Task: estimate the r2SCAN result for orthorhombic SrO2 [Cmcm] (biaxially strained by +1% in the (001) plane) (remark: doubtful: two programs disagree under PBEsol).
Answer: cell parameter a 5.229 Å and length of lattice vector b 8.320 Å

Task: estimate the r2SCAN result for cubic V3P [Pm-3n].
Answer: cell parameter a 4.599 Å, density ρ 6.273 g/cc and mean nearest-neighbour distance 2.368 Å

Task: estimate the r2SCAN result for orthorhombic BaSi2 (biaxially strained by -1.6% in the (010) plane).
Answer: cell parameter a 8.904 Å, length of lattice vector b 6.824 Å, unit-cell parameter c 11.41 Å, density ρ 3.707 g/cc, mean nearest-neighbour distance 2.720 Å and minimum first-shell distance around Si 2.380 Å
When BaSi2 (Pnma) is measured, a = 8.92, b = 6.75, c = 11.57 Å (diffraction, on the paper's own axes). When unstrained BaSi2 (orthorhombic BaSi2 type, Pnma) is measured, the density is 3.68 g/cm³.

Q: What does HSE06 give for tetragonal Rb2AuH5 [I4mm]?
A: The cell parameter a is 5.998 Å, the unit-cell parameter c is 9.006 Å, the density ρ is 3.823 g/cc, the mean nearest-neighbour distance is 2.015 Å, the minimum first-shell distance around Rb is 3.008 Å and the largest Rb–ligand distance in the first coordination shell is 3.181 Å.

Q: What does PBEsol give for PtAl6Ge2 [P-62m]?
A: The cell parameter a is 6.653 Å, the unit-cell parameter c is 3.929 Å, the density ρ is 5.538 g/cc and the mean nearest-neighbour distance is 2.559 Å.

Q: What does r2SCAN give for CrB-type NiB (ε_[010] = -3%, uniaxial)?
A: The cell parameter a is 2.960 Å, the length of lattice vector b is 7.088 Å, the unit-cell parameter c is 2.981 Å, the density ρ is 7.381 g/cc, the mean nearest-neighbour distance is 1.899 Å and the minimum first-shell distance around B is 1.773 Å.
In the lab, NiB (Cmcm) shows a = 2.925, b = 7.396, c = 2.966 Å (diffraction, on the paper's own axes). In the lab, unstrained NiB (CrB type, Cmcm) shows a density of 7.13 g/cm³.

Q: What does r2SCAN give for rhombohedral KAl2BiO6 [R3] (at p = 8 GPa)?
A: The cell parameter a is 5.208 Å, the unit-cell parameter c is 13.39 Å, the density ρ is 6.302 g/cc, the mean nearest-neighbour distance is 1.946 Å and the average Al-site bond length (6 nearest neighbors) is 1.923 Å.

Q: What does r2SCAN give for tetragonal KNa2BN2 [I4/mmm]?
A: The cell parameter a is 4.202 Å, the unit-cell parameter c is 10.26 Å, the density ρ is 2.271 g/cc and the mean nearest-neighbour distance is 1.978 Å.
Experiment gives it a = 4.236, c = 10.301 Å (X-ray powder diffraction).

Q: What does r2SCAN give for CaPbHf2O6 [Imm2] (+1% biaxial strain in the (100) plane)?
A: The cell parameter a is 5.741 Å, the length of lattice vector b is 8.136 Å, the unit-cell parameter c is 5.806 Å, the density ρ is 8.575 g/cc, the mean nearest-neighbour distance is 2.164 Å and the minimum first-shell distance around Pb is 2.546 Å.

Task: estimate the r2SCAN result for orthorhombic NbGa [Cmcm] (biaxially strained by -0.5% in the (010) plane).
Answer: cell parameter a 3.525 Å, length of lattice vector b 9.960 Å, unit-cell parameter c 3.729 Å, density ρ 8.252 g/cc, mean nearest-neighbour distance 2.537 Å and minimum first-shell distance around Nb 2.639 Å

Task: estimate the r2SCAN result for tetragonal SrCaO2 [I41/amd].
Answer: cell parameter a 5.000 Å, unit-cell parameter c 9.926 Å, density ρ 4.274 g/cc, mean nearest-neighbour distance 2.412 Å, minimum first-shell distance around Sr 2.502 Å and largest Sr–ligand distance in the first coordination shell 2.581 Å

Q: What does HSE06+D3 give for orthorhombic BFCl2 [Cmcm] (at p = 1.5 GPa)?
A: The cell parameter a is 5.865 Å, the length of lattice vector b is 5.256 Å, the unit-cell parameter c is 10.56 Å, the density ρ is 2.055 g/cc, the mean nearest-neighbour distance is 1.523 Å and the minimum first-shell distance around B is 1.319 Å.

Task: estimate the r2SCAN result for cubic Ta2CrFe [Fm-3m].
Answer: cell parameter a 6.107 Å, density ρ 13.70 g/cc, mean nearest-neighbour distance 2.644 Å, minimum first-shell distance around Ta 2.644 Å and largest Ta–ligand distance in the first coordination shell 2.644 Å

Task: estimate the r2SCAN result for ScCu4In [F-43m].
Answer: cell parameter a 7.014 Å, density ρ 7.968 g/cc and mean nearest-neighbour distance 2.621 Å

Q: What does r2SCAN give for orthorhombic CoB [Pnma]?
A: The cell parameter a is 5.113 Å, the length of lattice vector b is 3.045 Å, the unit-cell parameter c is 3.882 Å, the density ρ is 7.666 g/cc, the mean nearest-neighbour distance is 1.950 Å and the minimum first-shell distance around B is 1.836 Å.
Measurements on CoB (Pnma) find a = 5.243, b = 3.037, c = 3.948 Å (diffraction, on the paper's own axes) and a density of 7.25 g/cm³ (single crystal, 291 K, specific gravity).

Q: What does r2SCAN give for orthorhombic TiTaW2 [Pmmm]?
A: The cell parameter a is 3.184 Å, the length of lattice vector b is 4.504 Å, the unit-cell parameter c is 4.572 Å, the density ρ is 15.11 g/cc and the mean nearest-neighbour distance is 2.758 Å.